CuBi2VO6 (No. 12), on the lattice of CuBi2MnO6 by optB88-vdW -> magnetic moment 0.1 μB/atom
YCrF6 (No. 148), -1.5% biaxial strain in the (0001) plane by PBE0 -> magnetic moment 0.4 μB/atom
L12 Fe3Ga (No. 221) by optB86b-vdW -> magnetic moment 1.7 μB/atom
Fe2Co (No. 164) by DFT (LDA) -> magnetic moment 2.3 μB/atom
TiFeNiAl (F-43m), +4.5% biaxial strain in the (001) plane by PBEsol+SOC -> magnetic moment 0.1 μB/atom
K2HfRuO6 (No. 225) by hybrid DFT (HSE06) -> magnetic moment 0.2 μB/atom
SrCo2O3 (No. 65) by HSE12s (remark: doubtful: the cell isn't fully relaxed) -> magnetic moment 1.0 μB/atom
AgCuF6 (No. 148) by HISS -> magnetic moment 0.0 μB/atom
V3ZrS5Te3 (P3m1) by DFT (LDA) -> magnetic moment 0.3 μB/atom
TiFeCoSi (I-4m2) by DFT-PBEsol -> magnetic moment 0.2 μB/atom [experimental value: TiFeCoSi (F-43m): saturation moment per atom 0.3108 μB (magnetometry)]
TiVRu2Si4 (No. 123), on the lattice of TiVNi2Si4 by TASK -> magnetic moment 0.2 μB/atom
MnAlF5 (No. 71) by DD-r2SCANH -> magnetic moment 0.7 μB/atom